DFT results

orthorhombic Eu₂Ca₂As₂O in Cmm2, #35, (2,2) superlattice by HSE12s -> highest spin magnetic moment among all atomic sites 6.945 μB
AlVO4 in Fd-3m by HSE06+BSE -> ground-state direct-exciton binding energy 1.401 eV, first bright exciton energy E_X 3.502 eV, index of refraction n at a wavelength of 589 nm accounting for electron-hole attraction 2.212
tetragonal VTaSi₄ in P4/mmm, #123, (1,1) superlattice by DFT-PBEsol -> ΔE_f -0.50 eV/atom
RuCoCuGa in P4mm by DFT (LDA) -> density of electronic states g(E) within roughly 0.4 eV on either side of the Fermi level 1.133 states/eV per atom, spin polarization around the Fermi energy -34.04 %, highest spin magnetic moment among all atomic sites 1.067 μB
Hf2Ti2Te3Se3 in P-1, 2 + 2 superlattice by DFT (r2SCAN) -> net magnetization 0.15 μ_B/atom
rhombohedral ordered PbSe₀.₅S₀.₅ in R-3m, #166, (1,1) superlattice by DFT (r2SCAN) -> ΔE_f -0.68 eV/atom
HfIn3 in I4/mmm by PET-OMat-S (machine-learned potential) -> volume 22.9 A^3/atom
tetragonal SnSe₂ (stannic selenide) in I-42d, #122 by SevenNet-0 (machine-learned potential) (remark: doubtful: it relaxed to a cell whose proportions differ from the given one's by over 8%) -> volume 33.3 A^3/atom [experimental value: SnSe2 (P-3m1): volume = 25.73 Å³/atom (diffraction)]
orthorhombic FeNbZr in Pmmn, #59, (2,2) superlattice by DFT-PBEsol -> density of electronic states g(E) within roughly 0.4 eV on either side of the Fermi level 0.898 states/eV per atom, spin polarization around the Fermi energy 1.59 %, highest spin magnetic moment among all atomic sites 0.913 μB, magnetocrystalline anisotropy energy E_MCA (positive favors an easy axis) 0.010 meV per atom, magnetocrystalline anisotropy energy per unit volume (positive values favor an easy axis) 0.103 MJ/m³, M_orb for the most magnetic atomic species 0.020 μB
hexagonal ordered Cs₀.₅K₀.₅BaSb in P-6m2, #187, (2,2) superlattice by DFT-PBEsol -> compression modulus 24 GPa
monoclinic ordered Mg₀.₅Cd₀.₅S₀.₂₅Se₀.₇₅ in Cm, #8 by PET-OMAD-S (machine-learned potential) -> ΔE_f -0.92 eV/atom
monoclinic ordered K₀.₅Rb₀.₅GdSeS in Pm, #6, (2,2) superlattice by DFT-PBEsol -> ΔE_f -1.83 eV/atom